Calculated properties

formula  space group  case  theory  theoretical band gap [eV]  expt.
Nb<sub>2</sub>N<sub>3</sub>  P-3m1  -  r2SCAN meta-GGA  0.00  -
MgTa2O6  P42/mnm  (001) surface, 18.4 Å film  HSE06@PBE  4.68  bulk MgTa2O6 (P42/mnm): band gap 4.28 eV (absorption edge in optical transmission)
Sn<sub>4</sub>S<sub>4</sub>TeSe<sub>3</sub>  -  sheet  DFT-LDA  0.38  -
Al<sub>3</sub>GaO<sub>6</sub>  R-3  -  PBE0@PBE  7.28  Al3GaO6 (alloy, R-3c): band gap 7.88 eV (film, XPS energy-loss onset)
AlN  Fm-3m  (110) surface, 7.2 Å film  PBE+D4  0.75  bulk AlN (2H, P63mc): band gap 6.2 eV (direct)
Ni<sub>2</sub>CoSi<sub>6</sub>  Immm  (001)-oriented surface, 5.7 Å slab  DFT-LDA  0.00  -
ZnLaSbO  -  (100) film, ca. 8 Å thick, in the ordered crystal's own setting  HSE06 hybrid DFT  1.23  -
Hf2Ni2PbSi  P-4m2  -  DFT (PBEsol)  0.41  -
3R-molybdenum ditelluride  R3m  sheet, 2-layer-thick film  HSE06@PBE  1.47  MoTe2 (1H hexagonal monolayer, P63/mmc): band gap 1.9 eV (monolayer, film, 9 K, scanning tunneling spectroscopy)
rhombohedral antimony triiodide  R-3  sheet, 3-layer-thick film  HSE06 hybrid DFT  2.62  bulk SbI3 (R-3): band gap 2.1 eV (single crystal, 295 K, optical absorption)
VTaP<sub>2</sub>  Imm2  (010)-oriented surface, 9.9 Å slab  DFT (PBE)  0.00  -
AuRbIBr<sub>2</sub>  P-1  -  HSEsol  0.52  -
BiTeCl (bismuth tellurochloride)  P6<sub>3</sub>mc  -  PBE+D3(BJ)  1.16  band gap 0.77 eV (an absorption edge that doping may raise slightly, at 5 K, by infrared transmission, on thin flakes)
Pt<sub>3</sub>Gd  -  (111) film, film thickness ~9 Å  DFT (PBEsol)  0.00  -
MgZnO2  I41/amd  (101) surface, 7.7 Å film  PBE0@PBE  3.81  Mg0.5Zn0.5O (alloy): band gap 4.5 eV (film, metastable solid solution)
CdZn4Te5  Cm  -  DFT (PBEsol)  0.89  -
RbKCd2Cl6  P4/mmm  -  HSE06@PBE  3.00  -
delafossite copper gallium oxide  R-3m  -  B3LYP+D3(BJ)  2.88  band gap 2.55 eV (powder, optical absorption)
3C-silicon carbide  -  (110)-oriented surface, hydrogen-terminated film, 15.5 Å thick  HSE06 hybrid DFT  2.61  bulk SiC (β (cubic, 3C), F-43m): band gap 2.3 eV
Rb<sub>2</sub>Se<sub>3</sub>  Cmc2<sub>1</sub>  -  HSE06@PBE  1.36  -
Zn<sub>2</sub>Cd<sub>3</sub>S<sub>3</sub>Te<sub>2</sub>  P1  -  HSEsol  1.47  -
B1 zinc oxide  -  (001)-oriented surface, 14.9 Å slab  HSE06@PBE  2.57  bulk ZnO (hexagonal): band gap 3.3 eV (298 K, direct, approximate)
galena (lead sulfide)  Fm-3m  (001)-oriented surface, 11.8 Å slab  HSE06@PBE  1.92  bulk PbS (Fm-3m): band gap 0.41 eV (direct)
CdInAlO4  R3m  -  DFT (PBEsol)  0.85  -
GeSi4  C2  -  DFT (PBE)  0.57  Si0.8Ge0.2 (alloy, amorphous): optical gap 1.62 eV (film, hydrogenated (a-Si1-xGex:H), glow discharge)
GaInO<sub>3</sub>  R-3  (0001)-oriented surface, 4.8 Å slab  DFT (PBEsol)  1.24  bulk GaInO3 (β-Ga2O3 type, C2/m): band gap 3.3 eV (approximate)
GaIn<sub>2</sub>P<sub>3</sub>  Cm  -  HSE06 hybrid DFT  1.67  -
CuO (cupric oxide)  -  sheet  HSE06 hybrid DFT  0.00  -
LiNbO3  -  (0001) film, about 9 Å thick  PW91  3.89  -
β-TaNO  -  -  HSE06@PBE  3.31  band gap 2.29 eV
polar orthorhombic zirconia  -  -  PBE0@PBE  6.63  ZrO2 (phase not stated): band gap 5.8 eV
BiInAuNi<sub>2</sub>  P3m1  (11-20)-oriented surface, 6.5 Å slab  DFT (PBEsol)  0.00  -